Relaxed structures from a DFT study of Zn on Ba's site in BaTiO3 (R3m)

They can include metastable forms and reference structures, such as a clean host or a free molecule. Learned potentials proposed many of the starting structures, and made any amorphous part.

A periodic cell (Ba11O36Ti12Zn, charge +3, net moment 1 μB), relaxed in HSE06 with forces of up to 0.13 eV/Å left:
60
Lattice="-5.6797 6.5584 -4.6628 2.8399 8.198 4.6628 5.6797 6.5584 -4.6628" pbc="T T T"
O 1.418 12.225 -6.951
O 2.893 9.748 -6.888
O -1.423 12.273 -6.885
O 0.036 14.687 -6.835
Ti -0.037 13.077 -6.039
O 2.335 19.769 -5.425
Ba 2.832 11.436 -4.696
O 2.8 6.55 -4.553
O -4.259 8.877 -4.643
O 4.394 8.907 -4.585
O -1.409 8.977 -4.612
O 1.4 9.018 -4.589
O 0.003 11.383 -4.585
O 1.503 13.905 -4.571
O 4.277 13.914 -4.598
O 2.852 16.342 -4.624
O 1.592 19.029 -4.644
O -1.456 13.927 -4.485
Ti 0.018 9.832 -3.648
Ti 2.672 5.131 -3.476
Ti 5.592 9.905 -3.536
Ti 2.751 14.627 -3.523
Ba -0.022 3.405 -2.383
Ba -2.895 8.109 -2.416
Ba 2.863 8.223 -2.371
Ba 5.614 13.124 -2.354
O 1.433 5.746 -2.271
O 4.334 10.61 -2.349
O -1.415 10.681 -2.286
O 1.487 10.68 -2.272
Ba -0.006 13.13 -2.336
O 2.873 13.1 -2.299
O 1.402 15.525 -2.309
O 4.338 15.586 -2.255
O 0.033 17.913 -2.264
Ba 2.865 17.985 -2.296
O -1.365 5.766 -2.236
O 0.015 8.156 -2.21
O -4.132 10.777 -2.224
O -1.515 15.46 -2.161
Ti 5.663 16.373 -1.279
Ti -0.131 6.636 -1.218
Ti 2.715 11.523 -1.222
Ti 0 16.444 -1.223
Ti -2.701 11.148 -1.13
Zn 0.006 0.886 -0.604
Ba 2.818 4.901 -0.024
Ba 0.048 9.786 0.028
O 2.895 9.847 0.011
Ba 5.672 9.811 -0.024
O 1.524 12.254 -0.009
Ba 2.792 14.768 -0.019
O 0.037 4.825 0.073
O -1.298 12.149 0.06
O 4.426 12.314 0.084
O 0.04 14.608 0.073
O 1.51 7.372 0.214
Ti 2.874 8.347 0.986
Ti -0.16 13.151 1.072
O 1.492 8.988 2.477

A periodic cell (Ba11O36Ti12Zn, charge +2), relaxed in HSE06:
60
Lattice="-5.6797 6.5584 -4.6628 2.8399 8.198 4.6628 5.6797 6.5584 -4.6628" pbc="T T T"
O -2.789 9.822 -6.975
Ba -0.002 9.834 -6.949
O 2.818 9.777 -6.913
O 1.406 12.272 -6.873
O 0.003 14.73 -6.889
O -1.437 12.268 -6.731
O 1.499 17.285 -6.73
Ti -0.009 13.102 -6.03
Ba 2.842 11.461 -4.659
Ba -0.009 16.346 -4.657
O -2.817 6.552 -4.562
O 1.447 8.919 -4.562
O -1.369 8.98 -4.566
O 4.304 9.039 -4.591
O -4.227 9.089 -4.552
Ba -2.856 11.45 -4.592
O 4.255 13.968 -4.568
O 2.949 6.49 -4.514
O 0.053 11.342 -4.52
O -1.403 13.975 -4.527
O 1.506 13.98 -4.541
O 2.849 16.438 -4.507
Ti 5.663 9.746 -3.65
Ti 0.035 9.763 -3.625
Ti 2.836 14.745 -3.584
Ti 2.644 4.849 -3.267
Ba 0.048 13.079 -2.371
Ba -2.888 8.148 -2.344
Ba 2.88 8.178 -2.336
O -1.386 10.591 -2.251
Ba 5.672 13.065 -2.337
O 1.403 5.703 -2.234
O -1.387 5.758 -2.191
O 0.019 8.112 -2.208
O 1.481 10.633 -2.208
O 4.224 10.655 -2.206
O -2.782 13.065 -2.171
O 2.851 13.076 -2.226
O 1.325 15.578 -2.207
O 4.302 15.577 -2.206
O -1.491 15.526 -2.037
Ti -2.663 11.346 -1.287
Ti 2.854 11.43 -1.296
Ti 5.651 16.428 -1.289
Ti -0.11 6.574 -1.209
Ti -0.015 16.262 -1.13
Ba 0.052 9.806 0.01
O 6.866 13.729 0.011
Ba 2.811 14.689 0.001
O 0.006 4.87 0.132
O 1.484 7.377 0.102
O 2.861 9.803 0.13
O -1.473 12.323 0.102
O 1.318 12.329 0.133
O 4.383 12.31 0.14
Ti 2.852 8.163 0.996
Ti -0.098 13.108 1.034
Ba 2.775 11.433 2.351
O 1.419 8.987 2.498
Zn 2.76 8.076 3.772

A periodic cell (Ba11O36Ti12Zn, charge +1, net moment 1 μB), relaxed in HSE06 with forces of up to 0.15 eV/Å left:
60
Lattice="-5.6797 6.5584 -4.6628 2.8399 8.198 4.6628 5.6797 6.5584 -4.6628" pbc="T T T"
Ba -0.02 9.844 -6.992
O -2.841 9.729 -6.856
O 2.886 9.767 -6.899
O 1.439 12.24 -6.909
O -1.403 12.263 -6.865
O 1.433 17.152 -6.941
O 0.008 14.687 -6.815
Ti -0.035 13.114 -5.994
Ti -2.742 8.236 -5.857
Ti 2.721 8.27 -5.848
Ba -0.011 6.566 -4.652
O -4.335 8.842 -4.578
O 4.392 8.861 -4.581
O -1.433 8.981 -4.583
O 1.499 8.979 -4.614
O 0.012 11.379 -4.556
Ba 2.827 11.482 -4.644
O 4.274 13.916 -4.584
O 1.423 18.775 -4.62
O -2.782 6.446 -4.536
O 2.808 6.475 -4.548
O -1.437 13.929 -4.531
O 1.49 13.909 -4.547
O 2.85 16.303 -4.549
Ti 2.825 14.738 -3.621
Ti -0.09 9.935 -3.47
Ti 5.671 9.975 -3.405
Ba -0.005 3.438 -2.419
Ba -2.876 8.19 -2.326
Ba 2.853 8.189 -2.341
O -1.355 10.593 -2.297
O 1.461 10.639 -2.256
O 4.296 10.593 -2.316
O -2.842 12.977 -2.255
Ba -0.042 13.142 -2.311
Ba 5.679 13.171 -2.288
O 1.442 5.728 -2.247
O -1.358 5.756 -2.215
O 0.03 8.13 -2.232
O 2.87 13.041 -2.226
O 1.372 15.55 -2.233
O 4.345 15.574 -2.233
O -1.48 15.513 -2.087
Ti -0.045 6.6 -1.251
Ti 2.719 11.551 -1.188
Ti -2.92 11.63 -1.118
Zn 0.016 1.065 -0.691
Ba 2.819 4.941 0.016
Ba -0.018 9.839 0.018
Ba 5.665 9.836 0.032
O 1.457 12.25 0.018
O 0.027 4.828 0.115
O 1.452 7.411 0.144
O 2.865 9.78 0.124
O -1.391 12.239 0.063
O 4.324 12.29 0.089
Ti 2.839 8.2 1.056
Ti -0.172 13.184 1.1
Ti 5.655 13.207 1.086
O 1.536 8.964 2.568

A periodic cell (Ba11O36Ti12Zn), relaxed in HSE06 with forces of up to 0.12 eV/Å left:
60
Lattice="-5.6797 6.5584 -4.6628 2.8399 8.198 4.6628 5.6797 6.5584 -4.6628" pbc="T T T"
Ba 0.017 9.858 -7
O -2.856 9.771 -6.866
O 2.821 9.854 -6.927
O -1.442 12.311 -6.873
O -0.022 14.77 -6.876
O 1.475 17.273 -6.864
O 1.37 12.326 -6.835
Ti -0.025 13.125 -6.031
Ba 2.838 11.473 -4.669
O -2.963 6.53 -4.551
O 2.792 6.549 -4.59
O 4.246 9.075 -4.587
Ba 0.006 16.395 -4.649
O 2.857 16.411 -4.552
O -1.426 9.001 -4.546
O 1.358 9.045 -4.533
O -0.026 11.414 -4.541
O -1.458 13.962 -4.528
O 1.478 13.992 -4.541
O 4.224 13.977 -4.543
Ti 5.66 9.756 -3.651
Ti 0.016 9.823 -3.6
Ti 2.869 14.744 -3.597
Ba -2.869 8.171 -2.356
Ba 2.844 8.193 -2.361
Ba 0.106 13.062 -2.412
O -1.421 5.764 -2.25
Ba 5.72 13.102 -2.341
O 1.361 5.774 -2.214
O -0.012 8.157 -2.202
O -1.464 10.702 -2.203
O 1.455 10.675 -2.209
O 4.218 10.684 -2.206
O 2.854 13.091 -2.225
O 1.367 15.596 -2.202
O 4.293 15.612 -2.218
O -2.821 13.179 -2.107
O -1.451 15.542 -2.121
Ti 0.014 6.534 -1.264
Ti 2.891 11.467 -1.263
Ti 5.738 16.322 -1.259
Ti -2.837 11.413 -1.226
Ti 0.052 16.417 -1.228
Zn -2.004 14.282 -0.615
Ba 2.828 4.913 0.001
Ba 0.017 9.827 -0.011
Ba 2.843 14.749 -0.013
O 1.384 2.528 0.116
O -0.028 4.894 0.099
O 1.463 7.384 0.126
O 2.856 9.807 0.127
O 1.359 12.339 0.121
O 4.282 12.325 0.108
O 7.031 12.298 0.122
O -1.441 12.403 0.113
Ti 5.743 13.156 1.018
Ti 2.857 8.189 1.062
Ti 0.045 13.055 1.147
Ba 2.876 11.443 2.337
O 1.349 9.068 2.399

A periodic cell (Ba11O36Ti12Zn, charge -2), relaxed in HSE06 with forces of up to 0.13 eV/Å left:
60
Lattice="-5.6797 6.5584 -4.6628 2.8399 8.198 4.6628 5.6797 6.5584 -4.6628" pbc="T T T"
O -2.829 9.784 -6.867
O 2.83 9.798 -6.866
O 1.465 17.227 -6.875
O -1.429 12.286 -6.834
O 1.433 12.291 -6.83
O 0.002 14.772 -6.84
Ti -0.002 13.111 -6.035
Ba 0.002 6.565 -4.669
Ba -2.836 11.474 -4.671
Ba 2.838 11.481 -4.658
O -2.753 6.497 -4.554
O 2.757 6.499 -4.553
O 4.262 9.121 -4.562
O -1.379 9.04 -4.54
O 1.376 9.051 -4.532
O -0.005 11.449 -4.544
O 1.457 13.957 -4.537
O 4.23 13.955 -4.536
O 2.845 16.344 -4.541
Ti -0.012 9.843 -3.609
Ti 5.687 9.8 -3.632
Ti 2.833 14.757 -3.602
Ba -2.86 8.187 -2.371
Ba 2.863 8.188 -2.381
Ba 2.842 18.053 -2.369
O -2.833 13.025 -2.316
Ba -0.023 13.129 -2.343
Ba 5.704 13.128 -2.331
O -1.34 15.616 -2.325
O -1.374 5.75 -2.196
O 1.383 5.749 -2.207
O 0.002 8.156 -2.211
O -1.451 10.659 -2.217
O 1.451 10.689 -2.207
O 4.223 10.698 -2.203
O 2.838 13.091 -2.2
O 1.399 15.599 -2.212
O 4.28 15.607 -2.208
Ti 0.006 6.542 -1.264
Ti -2.846 11.52 -1.293
Ti 2.839 11.479 -1.255
Ti -0.042 16.373 -1.299
Ti 5.72 16.382 -1.297
Ba -0.004 9.83 -0.021
Ba 5.687 9.837 -0.02
O 1.417 2.559 0.095
O 0.006 4.91 0.134
O 1.46 7.401 0.097
O 4.217 7.408 0.092
O 2.839 9.797 0.091
O -1.333 12.244 0.095
O 7.029 12.245 0.091
O 1.409 12.298 0.133
O 4.282 12.301 0.134
Ti 2.852 8.193 1.046
Ti -0.033 13.127 1.03
Ti 5.714 13.132 1.026
O 1.334 9.072 2.344
Ba 2.842 11.455 2.331
Zn 2.84 8.2 4.582

A periodic cell (Ba11O36Ti12Zn, charge +1, net moment 1 μB), relaxed in HSE06 with forces of up to 0.12 eV/Å left:
60
Lattice="-5.6797 6.5584 -4.6628 2.8399 8.198 4.6628 5.6797 6.5584 -4.6628" pbc="T T T"
Ba 0.027 9.873 -6.99
O 2.806 9.874 -6.966
O -2.864 9.777 -6.884
O -1.454 12.304 -6.885
O -0.027 14.773 -6.887
O 1.477 17.278 -6.874
O 1.367 12.332 -6.819
Ti -0.035 13.132 -6.047
Ti -2.739 8.267 -5.861
Ba -2.843 11.471 -4.655
Ba 2.847 11.474 -4.655
Ba 0.017 16.39 -4.656
O -3.033 6.546 -4.576
O 2.796 6.549 -4.608
O -1.454 8.973 -4.556
O 4.238 9.074 -4.608
O 2.875 16.447 -4.56
O 1.35 9.045 -4.536
O -0.033 11.395 -4.539
O -1.457 13.96 -4.527
O 1.49 14.014 -4.538
O 4.224 13.984 -4.547
Ti 5.654 9.752 -3.659
Ti 0.048 9.832 -3.572
Ti 2.887 14.733 -3.581
Ti -2.732 4.828 -3.42
Ba 2.852 8.194 -2.368
Ba 0.145 13.043 -2.439
O -1.448 5.765 -2.287
Ba -2.879 8.173 -2.34
Ba 5.719 13.091 -2.338
O 1.351 5.772 -2.219
O -0.017 8.149 -2.2
O -1.465 10.71 -2.2
O 1.449 10.662 -2.22
O 4.214 10.684 -2.209
O 2.859 13.095 -2.233
O 1.359 15.602 -2.197
O 4.288 15.62 -2.219
O -2.825 13.21 -2.1
O -1.481 15.522 -2.099
Ti 2.914 11.471 -1.253
Ti 0.044 6.543 -1.248
Ti -2.845 11.371 -1.208
Ti 5.748 16.271 -1.228
Zn -1.928 14.235 -0.692
Ba 0.029 9.82 -0.006
Ba 2.869 14.747 -0.005
O 1.38 2.546 0.108
O -0.038 4.9 0.087
O 1.458 7.371 0.112
O 2.868 9.806 0.131
O 1.344 12.347 0.111
O 4.269 12.318 0.098
O 7.016 12.293 0.118
O -1.482 12.486 0.093
Ti 2.853 8.189 1.049
Ti 5.752 13.146 1.021
O 1.335 9.071 2.379
Ba 2.885 11.436 2.352

A periodic cell (Ba11O36Ti12Zn, charge +4, net moment 2 μB), relaxed in DD-RSH-CAM with forces of up to 0.16 eV/Å left:
60
Lattice="-5.6797 6.5584 -4.6628 2.8399 8.198 4.6628 5.6797 6.5584 -4.6628" pbc="T T T"
O 1.437 12.209 -6.973
O 2.881 9.725 -6.877
O -1.399 12.297 -6.875
O 0.06 14.672 -6.796
Ti 0.043 13.054 -6.071
O 2.292 19.714 -5.485
Ba 2.847 11.408 -4.711
O 2.856 6.568 -4.566
O 4.623 8.876 -4.576
O -1.425 8.973 -4.622
O 1.406 9.006 -4.587
O 0.002 11.361 -4.584
O 1.496 13.87 -4.579
O 4.245 13.925 -4.594
O 2.838 16.325 -4.634
O 1.606 19.014 -4.647
O -4.15 9.015 -4.546
O -1.519 13.973 -4.345
Ti 0.011 9.814 -3.656
Ti 2.791 14.565 -3.578
Ti 2.686 5.134 -3.471
Ti 5.636 9.997 -3.446
Ba -0.017 3.396 -2.36
Ba -2.846 8.07 -2.383
Ba 2.907 8.223 -2.388
Ba 5.59 13.136 -2.359
O 1.445 5.769 -2.269
O 4.317 10.628 -2.344
O -1.437 10.659 -2.297
O 1.473 10.68 -2.271
Ba -0.025 13.13 -2.342
O 2.853 13.104 -2.3
O 1.355 15.539 -2.314
O 4.3 15.585 -2.255
O 0.051 17.936 -2.278
Ba 2.86 18.001 -2.317
O -1.328 5.764 -2.212
O 0.01 8.15 -2.218
O -4.164 10.741 -2.24
Ti 0.093 16.418 -1.307
Ti 5.594 16.352 -1.295
Ti -0.082 6.623 -1.235
Ti 2.676 11.511 -1.223
Ti -2.703 11.123 -1.143
Ba 2.86 4.97 -0.04
Ba 0.014 9.794 0
Ba 5.655 9.81 -0.02
O 2.874 9.884 0.009
O -1.315 12.144 0.04
O 1.497 12.254 -0.008
Ba 2.791 14.747 -0.014
O 0.05 4.87 0.106
O 4.443 12.359 0.092
O 0.039 14.597 0.088
O 1.481 7.419 0.159
Ti 2.79 8.385 0.98
Ti -0.143 13.123 1.031
O 1.424 8.958 2.43
O 4.114 9.023 2.662
Zn 2.666 8.918 4.023

A periodic cell (Ba11O36Ti12Zn, charge +3, net moment 1 μB), relaxed in DD-RSH-CAM:
60
Lattice="-5.6797 6.5584 -4.6628 2.8399 8.198 4.6628 5.6797 6.5584 -4.6628" pbc="T T T"
O 1.41 12.218 -6.959
O 2.887 9.75 -6.886
O -1.423 12.277 -6.883
O 0.029 14.671 -6.841
Ti -0.03 13.068 -6.052
O 2.302 19.712 -5.436
Ba 2.827 11.435 -4.699
O -4.267 8.868 -4.648
O 4.39 8.932 -4.581
O -1.411 8.975 -4.607
O 1.386 9.022 -4.584
O -0.007 11.376 -4.584
O 1.509 13.904 -4.569
O 4.276 13.909 -4.598
O 2.864 16.327 -4.617
O 1.587 19 -4.629
O 2.81 6.562 -4.549
O -1.463 13.945 -4.48
Ti 0.003 9.828 -3.648
Ti 2.675 5.148 -3.472
Ti 5.591 9.904 -3.542
Ti 2.759 14.616 -3.53
Ba -0.017 3.416 -2.395
Ba -2.904 8.102 -2.424
Ba 2.86 8.229 -2.371
O 4.345 10.612 -2.351
Ba 5.61 13.126 -2.358
O 1.435 5.759 -2.264
O -1.412 10.67 -2.281
O 1.492 10.683 -2.274
Ba -0.006 13.131 -2.345
O 2.872 13.097 -2.3
O 1.402 15.528 -2.308
Ba 2.859 17.974 -2.293
O -1.358 5.77 -2.227
O 0.012 8.153 -2.207
O -4.118 10.77 -2.214
O -1.507 15.474 -2.175
O 4.353 15.585 -2.246
O 0.031 17.909 -2.248
Ti 5.664 16.377 -1.273
Ti -0.133 6.636 -1.221
Ti 2.708 11.516 -1.229
Ti 0.001 16.437 -1.236
Ti -2.693 11.133 -1.128
Zn 0.014 0.914 -0.616
Ba 2.818 4.906 -0.024
Ba 0.046 9.784 0.03
Ba 5.681 9.818 -0.029
O 2.898 9.864 0.005
O 1.52 12.252 -0.02
Ba 2.788 14.764 -0.024
O 0.045 4.824 0.079
O -1.3 12.142 0.062
O 4.437 12.336 0.097
O 0.028 14.595 0.076
O 1.518 7.398 0.232
Ti 2.882 8.369 0.981
Ti -0.165 13.137 1.064
O 1.503 9.008 2.493

A periodic cell (Ba11O36Ti12Zn, charge +2), relaxed in DD-RSH-CAM with forces of up to 0.19 eV/Å left:
60
Lattice="-5.6797 6.5584 -4.6628 2.8399 8.198 4.6628 5.6797 6.5584 -4.6628" pbc="T T T"
O -2.798 9.832 -6.976
Ba -0.007 9.831 -6.938
O 2.815 9.774 -6.909
O 1.394 12.275 -6.881
O -0.003 14.723 -6.893
O -1.434 12.281 -6.732
O 1.531 17.298 -6.71
Ti -0.013 13.105 -6.033
Ba 2.841 11.462 -4.667
Ba -0.005 16.334 -4.67
O -2.835 6.548 -4.569
O 1.439 8.923 -4.564
O -1.367 8.979 -4.557
O 4.302 9.035 -4.594
O -4.242 9.083 -4.552
Ba -2.849 11.443 -4.591
O 4.264 13.963 -4.571
O 2.93 6.488 -4.509
O 0.056 11.33 -4.52
O -1.407 13.979 -4.532
O 1.53 13.989 -4.535
O 2.871 16.425 -4.512
Ti 5.654 9.735 -3.653
Ti 0.026 9.763 -3.619
Ti 2.868 14.745 -3.592
Ti 2.631 4.854 -3.262
Ba -2.892 8.144 -2.352
Ba 0.052 13.084 -2.387
Ba 2.871 8.183 -2.343
O -1.371 10.593 -2.251
Ba 5.678 13.069 -2.348
O 1.401 5.702 -2.222
O -1.381 5.766 -2.185
O 0.024 8.104 -2.203
O 1.495 10.637 -2.207
O 4.228 10.657 -2.201
O -2.773 13.07 -2.156
O 2.857 13.065 -2.221
O 1.31 15.591 -2.208
O 4.305 15.579 -2.205
O -1.489 15.539 -2.054
Ti -2.634 11.351 -1.282
Ti 2.859 11.426 -1.3
Ti 5.638 16.439 -1.283
Ti -0.103 6.572 -1.211
Ti -0.027 16.258 -1.133
Ba 0.07 9.801 0.015
O 6.826 13.725 0.016
Ba 2.804 14.691 -0.004
O 0.007 4.846 0.139
O 1.5 7.375 0.11
O 2.863 9.795 0.127
O -1.468 12.312 0.104
O 1.3 12.34 0.135
O 4.378 12.308 0.148
Ti 2.861 8.168 0.997
Ti -0.107 13.116 1.03
Ba 2.764 11.438 2.333
O 1.415 8.994 2.512
Zn 2.738 8.077 3.764

A periodic cell (Ba11O36Ti12Zn, charge +1, net moment 1 μB), relaxed in DD-RSH-CAM:
60
Lattice="-5.6797 6.5584 -4.6628 2.8399 8.198 4.6628 5.6797 6.5584 -4.6628" pbc="T T T"
Ba -0.028 9.852 -6.963
O 2.883 9.763 -6.912
O 1.44 12.246 -6.918
O -1.4 12.278 -6.86
O 1.444 17.188 -6.917
O -2.843 9.724 -6.838
O 0.009 14.684 -6.764
Ti -0.044 13.12 -5.97
Ba 2.817 11.467 -4.653
O 2.856 6.483 -4.558
Ba -0.016 6.564 -4.649
O 4.587 8.887 -4.565
O -1.451 8.966 -4.567
O 1.568 8.952 -4.638
O 0.017 11.354 -4.562
O 4.255 13.94 -4.593
O 2.839 16.308 -4.551
O 1.432 18.787 -4.594
O -2.818 6.458 -4.536
O -1.451 13.919 -4.526
O 1.488 13.9 -4.545
Ti -3.019 4.995 -3.55
Ti 2.838 14.727 -3.644
Ti -0.119 9.912 -3.467
Ti 5.676 10.044 -3.374
Ba -0.01 3.385 -2.386
Ba 2.871 8.204 -2.354
O 1.438 5.739 -2.251
Ba -2.883 8.196 -2.319
O -1.343 10.588 -2.312
O 1.469 10.647 -2.252
O 4.288 10.617 -2.295
Ba -0.055 13.127 -2.328
Ba 5.68 13.183 -2.297
O 4.313 15.573 -2.254
O -1.349 5.759 -2.216
O 0.035 8.13 -2.241
O -2.846 13.008 -2.208
O 2.864 13.05 -2.227
O 1.374 15.556 -2.238
O -1.443 15.533 -2.108
Ti -0.023 6.587 -1.266
Ti 0.094 16.376 -1.258
Ti 5.559 16.422 -1.258
Ti 2.704 11.553 -1.198
Ti -2.932 11.649 -1.08
Ba 2.833 4.947 0.018
Ba -0.012 9.842 0.004
Ba 5.651 9.84 0.034
O 1.459 12.261 0.014
O 1.227 2.335 0.14
O 0.03 4.896 0.136
O 1.461 7.408 0.11
O 2.866 9.783 0.113
O -1.398 12.244 0.08
O 4.343 12.324 0.117
Ti 2.815 8.214 1.045
Ti 5.654 13.215 1.091
O 1.486 8.964 2.491
Zn 2.823 8.999 3.96

A periodic cell (Ba11O36Ti12Zn), relaxed in DD-RSH-CAM with forces of up to 0.13 eV/Å left:
60
Lattice="-5.6797 6.5584 -4.6628 2.8399 8.198 4.6628 5.6797 6.5584 -4.6628" pbc="T T T"
Ba 0.017 9.865 -7.006
O -2.856 9.756 -6.861
O 2.82 9.852 -6.927
O -1.453 12.316 -6.882
O -0.032 14.766 -6.882
O 1.493 17.28 -6.859
O 1.352 12.333 -6.829
Ti -0.047 13.133 -6.038
Ba 2.835 11.472 -4.671
Ba 0.018 16.402 -4.66
O 2.792 6.55 -4.598
O 4.24 9.077 -4.592
O 2.865 16.409 -4.551
O -2.958 6.519 -4.55
O -1.43 8.998 -4.545
O 1.339 9.049 -4.527
O -0.035 11.401 -4.536
O -1.455 13.963 -4.533
O 1.491 14.004 -4.535
O 4.223 13.979 -4.541
Ti 5.645 9.755 -3.653
Ti -0.004 9.818 -3.599
Ti 2.877 14.757 -3.6
Ba -2.879 8.169 -2.36
Ba 2.829 8.199 -2.363
Ba 0.113 13.057 -2.426
Ba 5.723 13.101 -2.343
O -1.423 5.762 -2.244
O 1.35 5.775 -2.211
O -0.018 8.149 -2.198
O -1.463 10.697 -2.196
O 1.465 10.682 -2.202
O 4.217 10.683 -2.206
O 2.855 13.084 -2.218
O 1.368 15.599 -2.194
O 4.3 15.618 -2.219
O -2.805 13.173 -2.107
O -1.44 15.532 -2.12
Ti 0 6.533 -1.27
Ti 2.895 11.47 -1.268
Ti 5.738 16.329 -1.266
Ti -2.83 11.42 -1.221
Ti 0.049 16.414 -1.223
Zn -1.989 14.275 -0.617
Ba 2.824 4.909 -0.004
Ba 0.029 9.822 -0.011
Ba 2.851 14.747 -0.013
O 1.371 2.525 0.118
O -0.026 4.881 0.104
O 1.475 7.38 0.132
O 2.871 9.801 0.133
O 1.356 12.34 0.13
O 4.292 12.327 0.11
O 7.03 12.307 0.123
O -1.431 12.405 0.113
Ti 5.742 13.17 1.009
Ti 2.86 8.188 1.062
Ti 0.044 13.054 1.15
Ba 2.879 11.445 2.336
O 1.348 9.073 2.395

A periodic cell (Ba11O36Ti12Zn, charge -2), relaxed in DD-RSH-CAM:
60
Lattice="-5.6797 6.5584 -4.6628 2.8399 8.198 4.6628 5.6797 6.5584 -4.6628" pbc="T T T"
O -2.827 9.78 -6.865
O 2.828 9.794 -6.863
O 1.472 17.23 -6.87
O -1.429 12.287 -6.83
O 1.433 12.29 -6.825
O 0.002 14.773 -6.834
Ti -0.001 13.11 -6.048
Ba 2.839 11.481 -4.665
O -2.745 6.491 -4.554
O 2.748 6.493 -4.551
O 4.263 9.131 -4.56
O -1.373 9.042 -4.532
O 1.371 9.052 -4.522
O -0.005 11.437 -4.542
O 1.468 13.963 -4.535
O 4.228 13.957 -4.528
O 2.846 16.338 -4.532
Ti -0.011 9.844 -3.608
Ti 5.688 9.802 -3.64
Ti 2.835 14.759 -3.601
Ba -2.854 8.189 -2.371
Ba 2.857 8.19 -2.384
Ba -0.017 13.126 -2.355
Ba 2.844 18.046 -2.369
O -2.833 13.013 -2.323
Ba 5.699 13.124 -2.337
O -1.329 15.622 -2.329
O -1.369 5.758 -2.19
O 1.376 5.757 -2.201
O 0 8.151 -2.204
O -1.455 10.664 -2.215
O 1.457 10.692 -2.203
O 4.211 10.699 -2.198
O 2.837 13.081 -2.198
O 1.395 15.597 -2.211
O 4.285 15.606 -2.202
Ti 0.005 6.544 -1.264
Ti -2.843 11.519 -1.299
Ti 2.839 11.48 -1.255
Ti -0.038 16.375 -1.306
Ti 5.718 16.384 -1.302
Ba 2.843 4.915 -0.015
Ba -0.003 9.832 -0.023
Ba 5.685 9.838 -0.023
Ba 2.841 14.76 -0.01
O 1.418 2.568 0.095
O 0.006 4.903 0.137
O 1.463 7.404 0.103
O 4.208 7.413 0.093
O 2.837 9.793 0.097
O -1.325 12.241 0.095
O 7.019 12.242 0.092
O 1.403 12.301 0.136
O 4.287 12.304 0.134
Ti 2.85 8.195 1.04
Ti -0.03 13.124 1.023
Ti 5.713 13.128 1.021
O 1.324 9.076 2.342
Ba 2.841 11.463 2.321
Zn 2.84 8.199 4.575

A periodic cell (Ba11O36Ti12Zn, charge +1, net moment 1 μB), relaxed in DD-RSH-CAM with forces of up to 0.11 eV/Å left:
60
Lattice="-5.6797 6.5584 -4.6628 2.8399 8.198 4.6628 5.6797 6.5584 -4.6628" pbc="T T T"
Ba 0.055 9.881 -7.004
O 2.833 9.861 -6.977
O -2.84 9.784 -6.906
O -1.436 12.3 -6.889
O -0.032 14.762 -6.895
O 1.453 17.233 -6.862
O 1.38 12.351 -6.799
Ti -0.037 13.135 -6.039
Ba 2.834 11.485 -4.652
O 2.824 6.564 -4.604
O -1.447 8.978 -4.554
O 4.236 9.064 -4.621
O 1.41 18.892 -4.574
O -2.776 6.616 -4.515
O 1.343 9.047 -4.525
O -0.04 11.39 -4.522
O 1.479 14.036 -4.524
O 4.203 13.99 -4.543
O 2.876 16.447 -4.55
Ti 5.656 9.751 -3.669
Ti 0.012 9.819 -3.593
Ti 2.852 14.776 -3.595
Ba 2.847 8.199 -2.368
Ba 0.079 13.068 -2.396
Ba 5.664 13.072 -2.371
O -1.438 5.764 -2.281
Ba -2.888 8.192 -2.305
O 1.346 5.786 -2.22
O -0.036 8.147 -2.21
O -1.483 10.701 -2.183
O 1.441 10.664 -2.2
O 4.188 10.676 -2.201
O -2.885 13.115 -2.206
O 2.834 13.072 -2.21
O 1.395 15.625 -2.218
O 4.334 15.616 -2.207
O -1.404 15.468 -1.977
Ti 0.015 6.553 -1.281
Ti -2.892 11.395 -1.26
Ti 2.851 11.464 -1.275
Ti 5.786 16.241 -1.208
Ti 0.106 16.469 -1.237
Zn -2.276 14.25 -0.701
Ba 2.831 4.915 -0.011
Ba 0.009 9.804 -0.007
Ba 5.663 9.829 -0.008
Ba 2.91 14.733 -0.026
O 1.383 2.542 0.113
O -0.035 4.876 0.096
O 1.438 7.39 0.082
O 4.213 7.4 0.128
O 1.391 12.309 0.133
O 4.343 12.341 0.118
O -1.384 12.679 0.085
O 2.864 9.784 0.162
Ti 2.813 8.154 1.028
Ti 5.777 13.133 1.009
Ti 0.12 12.975 1.243
Ba 2.906 11.429 2.345
O 1.401 9.02 2.43

A periodic cell (Ba11O36Ti12Zn, charge +4, net moment 2 μB), relaxed in HSE06 with forces of up to 0.14 eV/Å left:
60
Lattice="-5.6797 6.5584 -4.6628 2.8399 8.198 4.6628 5.6797 6.5584 -4.6628" pbc="T T T"
O 1.432 12.219 -6.961
O 2.888 9.737 -6.876
O -1.407 12.292 -6.876
O 0.054 14.694 -6.796
Ti 0.024 13.07 -6.057
O 2.317 19.76 -5.475
Ba 2.841 11.419 -4.703
O 1.608 19.036 -4.652
O 2.847 6.559 -4.568
O 4.6 8.853 -4.581
O -4.175 8.992 -4.557
O -1.427 8.98 -4.616
O 1.418 9.005 -4.591
O 0.01 11.367 -4.584
O 1.491 13.878 -4.577
O 4.248 13.928 -4.594
O 2.836 16.339 -4.636
O -1.498 13.953 -4.371
Ti 0.012 9.822 -3.649
Ti 2.789 14.573 -3.569
Ti 2.682 5.123 -3.476
Ti 5.631 9.992 -3.452
Ba -0.014 3.383 -2.355
Ba -2.855 8.075 -2.385
Ba 2.896 8.217 -2.382
Ba 5.595 13.142 -2.352
O 1.438 5.757 -2.276
O 4.313 10.626 -2.346
O -1.432 10.663 -2.296
O 1.477 10.679 -2.268
Ba -0.019 13.117 -2.336
O 2.856 13.109 -2.297
O 1.356 15.538 -2.309
O 4.291 15.592 -2.257
O 0.046 17.935 -2.287
Ba 2.861 18.008 -2.322
O -1.345 5.759 -2.221
O 0.011 8.153 -2.221
O -4.166 10.753 -2.248
O -1.561 15.545 -2.011
Ti 0.082 16.414 -1.299
Ti 5.595 16.359 -1.294
Ti -0.087 6.622 -1.24
Ti 2.69 11.514 -1.215
Ti -2.704 11.136 -1.141
Ba 2.858 4.956 -0.039
Ba 0.029 9.793 0.008
Ba 5.663 9.81 -0.019
O 2.888 9.869 0.013
O -1.31 12.149 0.041
O 1.509 12.255 0.004
Ba 2.795 14.749 -0.01
O 0.039 4.866 0.096
O 4.436 12.337 0.078
O 0.049 14.61 0.082
O 1.485 7.394 0.158
Ti 2.801 8.364 0.981
Ti -0.139 13.138 1.043
O 1.428 8.952 2.421
Zn 2.672 8.912 4.023
